{"compound": "Hg2SiTe4", "space_group": "I-4", "system": "gallium atom occupying a silicon lattice site, 1 of 5 replaced", "method": "PBEsol", "calculated widest band gap in the vicinity of the Fermi level [eV]": 0.482, "calculated energy separation between the highest filled and lowest empty states [eV]": 0.000}
{"compound": "Sc2CrSbO8", "space_group": "Cmmm", "system": "neutral antimony-on-scandium antisite defect, 24-atom simulation cell", "method": "PBEsol", "remark": "doubtful", "calculated widest band gap in the vicinity of the Fermi level [eV]": 0.347}
{"compound": "Hf2Ti2S5Se3", "space_group": "Pm", "system": "tellurium atom occupying a selenium lattice site (site 1 of 3), 1 of 6 replaced", "method": "LC-ωPBE+SOC", "calculated widest band gap in the vicinity of the Fermi level [eV]": 4.549, "calculated energy separation between the highest filled and lowest empty states [eV]": 4.549}
{"compound": "Ag2SiS3", "space_group": "Cc", "system": "Cd substituting for Ag (site 1 of 2), 1 in 12", "method": "HSE12", "calculated widest band gap in the vicinity of the Fermi level [eV]": 1.442, "calculated energy separation between the highest filled and lowest empty states [eV]": 0.898, "total spin moment ms of the cell [Bohr magnetons]": 0.999, "maximum site-projected spin moment [Bohr magnetons]": 0.200}
{"compound": "B-Ta2O5", "space_group": "C2/c", "method": "DD-r²SCANH", "calculated widest band gap in the vicinity of the Fermi level [eV]": 5.069, "calculated energy separation between the highest filled and lowest empty states [eV]": 5.069, "lab value": "Ta2O5 (phase not stated): band gap 3.9 eV"}
{"compound": "Gd3CoAlS7", "space_group": "P63", "system": "neutral S vacancy (site 3 of 3), 24-atom cell", "method": "HSE06", "calculated widest band gap in the vicinity of the Fermi level [eV]": 1.039, "calculated energy separation between the highest filled and lowest empty states [eV]": 1.039, "total spin moment ms of the cell [Bohr magnetons]": 44, "maximum site-projected spin moment [Bohr magnetons]": 7.018}
{"compound": "SrPdF6", "space_group": "R-3", "system": "S substituting for F, 1 in 24", "method": "HSE06", "calculated widest band gap in the vicinity of the Fermi level [eV]": 2.135, "calculated energy separation between the highest filled and lowest empty states [eV]": 2.135, "total spin moment ms of the cell [Bohr magnetons]": 1, "maximum site-projected spin moment [Bohr magnetons]": 0.627}
{"compound": "SnPt3S3Se5", "space_group": "Pm", "method": "rev-vdW-DF2", "calculated widest band gap in the vicinity of the Fermi level [eV]": 0.311, "calculated energy separation between the highest filled and lowest empty states [eV]": 0.311}
{"compound": "BN", "space_group": "F-43m", "system": "Cr substituting for B, 1 in 27", "method": "r²SCANh", "calculated widest band gap in the vicinity of the Fermi level [eV]": 2.493, "calculated energy separation between the highest filled and lowest empty states [eV]": 0.000, "total spin moment ms of the cell [Bohr magnetons]": 3, "maximum site-projected spin moment [Bohr magnetons]": 2.740, "lab value": "undoped BN (zincblende, F-43m): band gap 6.36 eV (298 K)"}
{"compound": "Fr2ScAgCl6 (francium scandium silver chloride)", "space_group": "I4/mmm", "method": "HSE06", "calculated widest band gap in the vicinity of the Fermi level [eV]": 4.930, "calculated energy separation between the highest filled and lowest empty states [eV]": 4.930}
{"compound": "rhombohedral double perovskite Ba2BiTaO6", "system": "niobium atom occupying a barium lattice site, 1 of 6 replaced", "method": "HSE06", "calculated widest band gap in the vicinity of the Fermi level [eV]": 1.259, "calculated energy separation between the highest filled and lowest empty states [eV]": 0.898, "total spin moment ms of the cell [Bohr magnetons]": 1, "maximum site-projected spin moment [Bohr magnetons]": 0.153, "lab value": "Ba2BiTaO6 (R-3): band gap 3.2 eV (film, 40 nm, optical absorption)"}
{"compound": "AgAlO2 (silver aluminum oxide)", "space_group": "Pna2_1", "system": "sulfur atom occupying an oxygen lattice site (3-fold site), 1 of 16 replaced", "method": "BLYP", "calculated widest band gap in the vicinity of the Fermi level [eV]": 0.648, "calculated energy separation between the highest filled and lowest empty states [eV]": 0.648, "lab value": "undoped AgAlO2 (orthorhombic β, Pna21): band gap 2.95 eV"}
{"compound": "Ag2ZnSiO4", "space_group": "Pc", "method": "DD-PBE0", "calculated widest band gap in the vicinity of the Fermi level [eV]": 2.567, "calculated energy separation between the highest filled and lowest empty states [eV]": 2.567}
{"compound": "AgNCO", "space_group": "Cmcm", "system": "copper atom occupying a silver lattice site, doped with 25% copper", "method": "rVV10", "calculated widest band gap in the vicinity of the Fermi level [eV]": 1.817, "calculated energy separation between the highest filled and lowest empty states [eV]": 1.817, "lab value": "undoped AgNCO (Cmcm): optical gap 4.0 eV (optical)"}
{"compound": "FrNiBr3", "space_group": "P63/mmc", "system": "neutral Ni vacancy, 30-atom cell", "method": "DD-RSH-CAM", "calculated widest band gap in the vicinity of the Fermi level [eV]": 5.195, "calculated energy separation between the highest filled and lowest empty states [eV]": 0.112, "total spin moment ms of the cell [Bohr magnetons]": 8, "maximum site-projected spin moment [Bohr magnetons]": 1.825}
{"compound": "NaMgIrH6", "space_group": "F-43m", "system": "neutral H vacancy, 36-atom cell", "method": "r²SCAN+SOC", "calculated widest band gap in the vicinity of the Fermi level [eV]": 1.012, "calculated energy separation between the highest filled and lowest empty states [eV]": 0.562}